{"formula": "BaAu3Bi3", "sg": "P63/m", "case": "(0001) surface, 7.2 Å film", "xc": "WC", "calculated minimum direct energy gap [eV]": 0.597}
{"formula": "monoclinic SrTeF6", "sg": "C2/m", "xc": "HISS+SOC", "calculated minimum direct energy gap [eV]": 5.890}
{"formula": "orthorhombic dilithium oxide (Li2O)", "sg": "Pnma", "case": "(001)-oriented surface, 8.7 Å thick film", "xc": "WC", "calculated minimum direct energy gap [eV]": 2.708}
{"formula": "monoclinic HfSn2S4Se2", "sg": "C2/m", "case": "2D sheet, 3L", "xc": "HSE12s", "calculated minimum direct energy gap [eV]": 1.588, "reciprocal of the direction-averaged inverse hole effective mass [m_0]": 0.262}
{"formula": "Pb3Se2Te", "sg": "P-3m1", "case": "(10-10) surface, 11.4 Å film", "xc": "HSE12s", "calculated minimum direct energy gap [eV]": 1.268}
{"formula": "Ra2GeO4", "sg": "I4/mmm", "case": "(001) surface, 13.3 Å film", "xc": "HISS", "calculated minimum direct energy gap [eV]": 3.632}
{"formula": "rhombohedral Cd3Zn2S2Se3 (11-20) surface", "sg": "R3m", "case": "6.1 Å thick film", "xc": "HSEsol", "calculated minimum direct energy gap [eV]": 2.605}
{"formula": "Li2PdI6", "sg": "P-31m", "case": "sheet, 1 layer", "xc": "r²SCAN+D3(BJ)", "calculated minimum direct energy gap [eV]": 1.050}
{"formula": "monoclinic CsC2N5", "sg": "C2/c", "xc": "HSE12", "calculated minimum direct energy gap [eV]": 5.982}
{"formula": "CaLa2ThN4", "sg": "I4/mmm", "case": "(100) surface, 12.8 Å film", "xc": "HSEsol", "calculated minimum direct energy gap [eV]": 1.629}
{"formula": "beta-CsBiS2", "xc": "HSE06 hybrid DFT", "calculated minimum direct energy gap [eV]": 2.510, "expt.": "band gap = 1.43 eV (β, CsSbS2 type)"}
{"formula": "monoclinic Cu2HgSiS3Se", "sg": "Cm", "xc": "r2SCAN meta-GGA", "calculated minimum direct energy gap [eV]": 0.589}
{"formula": "RbNaTeBr6", "sg": "P312", "case": "(11-20) surface, 14.7 Å film", "xc": "rMS-RPBEl", "calculated minimum direct energy gap [eV]": 1.503}
{"formula": "monoclinic MgPb4Se5 (100) surface", "sg": "C2/m", "case": "12.2 Å thick film", "xc": "HISS+SOC", "calculated minimum direct energy gap [eV]": 1.248}
{"formula": "ZnP2", "sg": "Pna21", "case": "(100) surface, 4.6 Å film", "xc": "HSE06 hybrid DFT", "calculated minimum direct energy gap [eV]": 2.550, "expt.": "bulk ZnP2 (P41212): smallest direct gap = 2.46 eV (optical spectra)"}
{"formula": "PdTeO3", "sg": "P21/m", "case": "sheet, 1 layer", "xc": "HISS+SOC", "calculated minimum direct energy gap [eV]": 4.040, "reciprocal of the direction-averaged inverse hole effective mass [m_0]": 1.510}